Simulation summary

| formula | space group | case | theory | average volume per atom [A^3/atom] | experiment |
|---|---|---|---|---|---|
| HfZrTiN₃ | Imm2, No. 44 | - | r2SCAN meta-GGA | 11.1 | - |
| GaAlNP | Pmc21 | - | GGA-PBEsol | 15.0 | - |
| MgSnSb₂ | R3m, No. 160 | - | GGA-PBEsol | 34.1 | - |
| HfZr₂N₃ | P3̄m1, No. 164 | ε_biax = -1% in the (0001) plane | GGA-PBE | 11.9 | - |
| LiF | I4/mmm | - | r²SCAN+D3(BJ) | 9.6 | LiF (Fm-3m): volume = 8.17 Å³/atom (diffraction) |
| 1T-PtS₂ | P3̄m1, No. 164 | ε_biax = -3.6% in the (0001) plane | rev-vdW-DF2 | 18.4 | unstrained PtS2 (P-3m1): volume = 18.26 Å³/atom (diffraction) |
| RbBe₂BO₃F₂ | R32, No. 155 | - | GGA-PBE | 13.2 | volume = 12.53 Å³/atom (293 K, diffraction) |
| NiAs-type CrTe | - | ferromagnetic | GGA-PBEsol | 21.5 | CrTe (P63/mmc): volume = 21.31 Å³/atom (diffraction) |
| HfZrTi₂Mo₂N₆ | Pm, No. 6 | ε_biax = -2% in the (001) plane | PET-OMAD-S (machine-learned potential) | 10.1 | - |
| D019 Ti3Ga | P63/mmc | +1.5% biaxial strain in the (0001) plane | GGA-PBE | 16.7 | unstrained Ti3Ga (P63/mmc): volume = 16.54 Å³/atom (diffraction) |
| Sr₆SiGeO₂ | Imm2, No. 44 | - | MACE-MPA-0 (machine-learned potential) | 25.7 | - |
| ordered ZnSe₀.₅Te₀.₅ | P3m1, No. 156 | - | Stillinger-Weber (force field) | 25.6 | - |